First-principles data

- Ag3Au5Al6 (Amm2), at 2.5 GPa: EAM (force field) volume 17 Å³/atom
- Al3N2As (I-4m2), +0.75% biaxial strain in the (001) plane: PET-OMAD-S (machine-learned potential) volume 14 Å³/atom
- TiRh4ZnCdAl (P4mm), +3% uniaxial strain along [001]: PBEsol volume 14 Å³/atom
- Nb2V2B3 (C2/m): HSE12s+SOC volume 12 Å³/atom
- Mg3Pd4Ga2 (P-3m1): MACE-MPA-0 (machine-learned potential) volume 16 Å³/atom
- Pt2Al3 (P-3m1), -1.2% uniaxial strain along [0001]: r2SCAN volume 16 Å³/atom
- Fe2Cu3Ge (P63/mmc): OFR2 volume 12 Å³/atom
- HfTaSnS6 (Cm): r²SCAN+rVV10 volume 22 Å³/atom
- Ca3SiO (Imma), +2% uniaxial strain along [100]: PBEsol volume 21 Å³/atom [experiment: unstrained Ca3SiO (Pnma): volume = 20.98 Å³/atom (diffraction)]
- ScB3N4 (Amm2), Imm2 order: PBEsol volume 8 Å³/atom
- TaTi3 (I4/mmm): r2SCAN volume 18 Å³/atom
- C6H6N4O2 (P-1): rVV10 volume 9 Å³/atom [experiment: volume = 9.31 Å³/atom (153 K, diffraction)]